First-principles data

We ran r²SCAN on a dilute Ga impurity in cubic Zr$_4$BN$_3$ (Pm$\bar{3}$m, cubic) and found that its dissolution energy of gallium is 2.23 eV, its solution energy of Ga at the solubility limit is 3.56 eV and its volume change per Ga solute atom is 10.6 Å3.

We ran RPA, on RPBE's structures on the (0001) surface of Ti15Mo (P-6m2) (sites: 1) and found that its ΔE$_{ads}$ of OH at the RPA level is -2.84 eV.

When orthorhombic HfVP (Pnma, orthorhombic) is calculated with r²SCAN, the cell volume per atom is 14.8 Å³ per atom.

We ran r²SCAN on the trigonal Ta$_3$C$_2$(01$\bar{1}$7) surface (P$\bar{3}$m1, trigonal) and found that its E$_{surf}$ is 2.32 J/m2.

When orthorhombic Y$_3$CoAl$_3$ (Imm2, orthorhombic) is calculated with r²SCAN, the cell volume per atom is 22.4 Å³ per atom.

We ran GGA-PBEsol on tetragonal Pd$_5$InAs (P4/mmm, tetragonal) and found that its formation energy from the elements is -0.51 eV per atom.

We ran r²SCAN on the tetragonal ScSi$_2$(118) surface (I4$_1$/amd, tetragonal) and found that its E$_{surf}$ is 1.25 J/m2.

We ran HSE on Hg7Cd4PdTe8S4 (P1) and found that its calculated band-gap energy is 0.46 eV.

Experimentally, CuInSe2 (I-42d) has a cohesive energy of 3.239 eV per atom (mass spectrometry). Experimentally, CuInSe2 (chalcopyrite, I-42d) has a density of 5.77 g/cm³. When chalcopyrite CuInSe$_2$ (no spin) is calculated with r²SCAN, the D$_{calc}$ is 5.68 g/cm3, the E$_{coh}$ is 3.40 eV per atom and the DOS at the Fermi level is 0.002 per eV per atom.

When tetragonal Nb$_5$S$_2$ (I4/mmm, tetragonal) is calculated with r²SCAN, the D$_{calc}$ is 7.15 g/cm3, the E$_{compound}$ − E$_{competing}$ phases is 40 meV atom⁻¹, the E$_{coh}$ is 6.10 eV per atom and the DOS at the Fermi level is 0.65 per eV per atom.

When monoclinic RuPS (P2$_1$/c, monoclinic) is calculated with r2SCAN+rVV10, the shear modulus μ is 131 GPa and the modulus of elasticity is 319 GPa.

We ran r2SCAN+U on monoclinic NiWO$_4$ and found that its ΔG_OH* is 2.11 eV, its overpotential for the oxygen evolution reaction (OER) is 0.89 V, its ΔG_O* − ΔG_OH* is 2.12 eV and its absolute deviation of ΔG_O − ΔG_OH from 1.6 eV is 0.52 eV.

We ran r²SCAN on the monoclinic BaBiBS$_4$(401) surface (C2/m, monoclinic) and found that its E$_{surf}$ is 0.20 J/m2.

We ran HSE on triclinic Sb$_7$(PF$_6$)F$_{34}$ (P$\bar{1}$, triclinic) and found that its calculated band-gap energy is 5.89 eV.

We ran r²SCAN on Hf3CuGa3 (C2/m) (face: (2 0 -1)) and found that its minimum surface energy among terminations of the (20$\bar{1}$) plane is 1.66 J/m2.

We ran HSE on triclinic Hf$_{14}$ZrTaO$_{32}$ (P1, triclinic) and found that its calculated band-gap energy is 1.49 eV.

When the rhombohedral Y$_2$S$_3$(0001) surface (R$\bar{3}$m, rhombohedral) is calculated with r2SCAN+rVV10, the ionisation energy is 7.39 eV.

Experiment gives LaPdTl (P-62m) a volume of 24.02 Å³/atom (diffraction). We ran r²SCAN on LaPdTl (P-62m) and found that its cell volume per atom is 24.6 Å³ per atom.

When the monoclinic CoNi$_3$Si$_4$(012) surface (P2$_1$/m, monoclinic) is calculated with RPBE, the RPBE adsorption energy of H is -0.51 eV.

When Zr4SiC2 (Cmcm) is calculated with r²SCAN, the formation energy from the elements is -0.89 eV per atom.

When monoclinic Zn$_2$TeS (Cm, monoclinic) is calculated with r²SCAN, the calculated direct gap E$_g$^dir is 1.62 eV.

We ran r²SCAN on tetragonal Hf$_4$GaSi (P4/mcc, tetragonal) and found that its net spin moment is 0.00 Bohr magnetons per atom.

We ran GW (G₀W₀@r2SCAN) on monoclinic Lu$_2$Mo$_4$O$_{15}$ (P2$_1$/c, monoclinic) (start: r²SCAN) and found that its calculated band-gap energy is 5.89 eV.

When rhombohedral Sr$_3$Sc$_4$O$_9$ (R3, rhombohedral) is calculated with r²SCAN, the energy of the self-trapped electron level below the conduction band edge is 1.52 eV, the electron self-trapping energy is 0.51 eV and the energy level below the CBM of an electron self-trapped on Sc is 1.52 eV.

When tetragonal CaSc$_2$Ti$_2$Rh$_5$ (P4/mmm, tetragonal) is calculated with r²SCAN, the mean E$_{vac}$ for a set of vacancies is 1.63 eV.

In experiments on ScBO3 (R-3c), the volume is 9.93 Å³/atom (diffraction). We ran r²SCAN on calcite-type ScBO$_3$ and found that its cell volume per atom is 10.0 Å³ per atom.

When orthorhombic BiRu$_2$O$_7$ (I2$_1$2$_1$2$_1$, orthorhombic) is calculated with r²SCAN, the cell volume per atom is 13.2 Å³ per atom.

When hexagonal Ti$_3$Cr$_2$Ge$_3$ (P6$_3$/mcm, hexagonal) is calculated with r2SCAN+rVV10, the calculated band-gap energy is 0.00 eV.

We ran r²SCAN on orthorhombic Fe$_3$Zn (Cmmm, orthorhombic) (remark: the magnetic order is undecided) and found that its net spin moment is 0.00 Bohr magnetons per atom.

When 3R-MoS$_2$ (R3m, rhombohedral) is calculated with r2SCAN+D4, the net spin moment is 0.00 Bohr magnetons per atom.

When a neutral vacant Sr site in tetragonal Sr$_4$As$_2$O (I4/mmm, tetragonal) is calculated with r²SCAN, the M$_{tot}$(with vacancy) − M$_{tot}$(pristine) is 0.00 Bohr magnetons.

We ran r²SCAN on orthorhombic Sc$_3$GeTe$_2$ (Fddd, orthorhombic) and found that its bulk elastic modulus is 70 GPa.